HSE06 hybrid DFT predicts that a sheet of SSe5Sn3 has a calculated band gap of 1.46 eV. DFT (PBE) predicts that TiW in Cmmm, No. 65 has a density of 11.89 g/cm³, a mean distance to the nearest neighbour of 2.747 Å, a lattice constant a of 3.172 Å, a lattice constant b of 4.548 Å, a lattice constant c of 4.485 Å and a shortest distance from W to another atom of 2.747 Å. PBE+D3 predicts that Ga5InS2Se4 in Cm, No. 8 ((100) biaxial strain, ε = +3.6%) has a mean electron mass of 0.12 electron masses. DFT (PBEsol) predicts that TaW in Cmmm, No. 65 has a bulk modulus of 262 GPa. DFT-LDA predicts that Ni2NCl in P-4m2 has an energy of formation of -0.11 eV per atom. HSE06@PBE gives Al5As6B in Pmm2, No. 25 a calculated band gap of 1.60 eV. revPBE predicts that Ag3Pt in P2/m, No. 10 has a density of states within about 0.2 eV of the Fermi level of 0.340 states/eV per atom and a mean Fermi velocity of 8.173 10⁵ m/s. GW (G0W0@PBE) predicts that cubic perovskite GaLaO3 (at 4 gigapascals) has a calculated smallest direct gap of 4.804 eV. In experiments on GaLaO3 (orthorhombic perovskite, Pnma) at ambient pressure, the band gap is 4.4 eV. PET-OMat-S (machine-learned potential) predicts that ZrGa2-type Al2Ti (+2.25% uniaxial strain parallel to [001]) has a volume of 16.1 Å³ per atom. As measured, unstrained Al2Ti (Cmmm) has a volume of 16.09 Å³/atom (diffraction). PBE0 gives AlAs2In2Sb in I-4m2, No. 119 a calculated smallest direct gap of 1.005 eV. r2SCAN meta-GGA predicts that CoNiSi2 in P4/mmm, No. 123 (same cell size and shape as RuCoSi2) has a density of states within about 0.2 eV of the Fermi level of 0.569 states/eV per atom and a mean Fermi velocity of 4.071 10⁵ m/s. r2SCAN meta-GGA predicts that CrMnO4 in Cmmm, No. 65 (at 10 gigapascals) has a net moment of 0.17 μB per atom. As measured, Mn0.5Cr0.5O2 (alloy, orthorhombically distorted rutile, CaCl2 type, Pnnm) at ambient pressure has a saturation moment per atom of 0.107 μB. DFT (PBEsol) gives AlIn2O6Sc in R3, No. 146 (-3% uniaxial strain parallel to [0001]) a mean electron mass of 0.32 electron masses. AM05 predicts that antiperovskite GaNNi3 (same cell size and shape as Mn3GaN) has a net moment of 0.00 μB per atom. r2SCAN meta-GGA predicts that Ag4In6Rb in P-6m2, No. 187 has a calculated band gap of 0.00 eV. SevenNet-l3i5+D3(BJ) (machine-learned potential) predicts that Al2GaInN4 in P-42m, No. 111 has a bulk modulus of 171 GPa. DFT (PBE) gives AsBIn2Sb2 in Pm, No. 6 a mean distance from the B site to its 4 nearest neighbours of 2.374 Å. DFT (PBE) gives GeN2OSi in Cm, No. 8 (+3% (001) biaxial strain, out-of-plane dimension fixed) (remark: doubtful) an energy relative to the unstrained cell of 21.06 meV/atom. PET-OMat-S (machine-learned potential) predicts that Pt5Se4 in P21/c (-4.5% biaxial strain in the (001) plane) has an energy relative to the unstrained cell of 55.12 meV/atom and a mean in-plane stress, positive in tension of -10.74 GPa. DFT (PBE) gives Na2O2Pt in Immm, No. 71 (+2.4% (001) biaxial strain, out-of-plane dimension fixed) (remark: doubtful) a hole mass (harmonic mean over directions) of 2.382 m_e. DFT-LDA gives GePb in P63/mmc, No. 194 (at 4.5 gigapascals) a volume of 23.2 Å³ per atom. DFT (PBEsol) gives O4SiSn in P21/c, No. 14 a mean distance from the Sn site to its 6 nearest neighbours of 2.048 Å. DFT (PBE) predicts that Mg3O5Zn2 in R-3m, No. 166 (at 8 gigapascals) has a mean electron mass of 0.33 electron masses. DFT-LDA gives B3 AlAs (-4.5% (001) biaxial strain, out-of-plane dimension fixed) a calculated smallest direct gap of 2.856 eV. As measured, unstrained AlAs (zincblende, F-43m) has a smallest direct gap of 3.03 eV (300 K, excitonic gap, photoluminescence). DFT (PBE) gives CoHf2 in Fm-3m a density of states within about 0.2 eV of the Fermi level of 0.878 states/eV per atom, a mean Fermi velocity of 3.405 10⁵ m/s, a shear modulus (Hill average) of 24.07 GPa, a Young's modulus (Hill average) of 67.86 GPa, an elastic constant C11 of 230.5 GPa and an elastic constant C12 of 72.35 GPa. r2SCAN meta-GGA gives ScTaO4 in Cmc21 (-1.2% uniaxial strain along [100]) a lattice constant a of 3.689 Å, a lattice constant b of 15.81 Å, a lattice constant c of 5.220 Å, a density of 6.326 g/cm³, a mean distance to the nearest neighbour of 1.952 Å and a shortest distance from Sc to its first shell of neighbours of 2.069 Å. DFT (PBE) predicts that α-B in R-3m (remark: doubtful) has a mean electron mass of 0.81 electron masses. Experimentally, B (β-rhombohedral, R-3m) has an electron mass of 4.5 m_e. DFT (PBEsol) gives HgAlO2 in R-3m (on the lattice of AgAlO2) a density of states within about 0.2 eV of the Fermi level of 0.266 states/eV per atom and a mean Fermi velocity of 4.511 10⁵ m/s. DFT (PBE) gives CdMn2Te3 in P3m1, No. 156 (+2% uniaxial strain parallel to [0001]) a density of states within about 0.4 eV of the Fermi level of 0.289 states/eV per atom, a largest spin moment on one atom of 4.092 μB, an energy relative to the unstrained cell of 1.494 meV/atom and a uniaxial stress, positive in tension of 0.996 GPa. MS2 gives Hf4CrN5 in I4/m (remark: doubtful: the cells may be in different spin or electronic states, so their differences needn't come from the stated change) a density of states within about 0.2 eV of the Fermi level of 0.328 states/eV per atom, a spin polarisation near the Fermi level of -2.74 % and a largest spin moment on one atom of 1.983 μB. rSCAN predicts that CdIMnP in Cm, No. 8 has a net moment of 0.00 μB per atom. DFT (PBE) predicts that a sheet of O2Ti has an ionization potential of 8.30 eV.